DFT-LDA predicts that trigonal Lu₂S₂Te (space group #164) has a volume of 23.5 Å³ per atom.
TASK predicts that rhombohedral B₅AlN₄P₂ (space group #146) (-0.5% biaxial strain in the (0001) plane) has a mean electron effective mass of 0.61 electron masses.
SevenNet-l3i5 (machine-learned potential) gives La2CoIn8 (space group P4/mmm) a bulk modulus of 56 GPa.
vdW-DF3-opt1 predicts that hexagonal Pd₂Au₃AgIn₃ (space group #189) (at 5 GPa) has a density of states within about 0.2 eV of the Fermi level of 0.322 states/eV per atom.
AM05 predicts that Cd5ZnS3Se3 (space group P3m1) (-2.25% biaxial strain in the (10-10) plane, other dimensions held) has a hole mass (harmonic mean over directions) of 0.285 m_e.
Tersoff (force field) gives 4H-germanium (+3% uniaxial strain along [0001]) a volume of 23.1 Å³ per atom. Experiment gives unstrained Ge (Fd-3m) a volume of 22.64 Å³/atom (298 K, diffraction).
DFT (r2SCAN) predicts that tetragonal MoPt₄Ni₃ (space group #139) has a volume of 13.6 Å³ per atom.
DFT (PBEsol) gives a 2D slab of Sn₂SeTe (-1.2% biaxial strain in its plane) an ionization potential of 3.96 eV.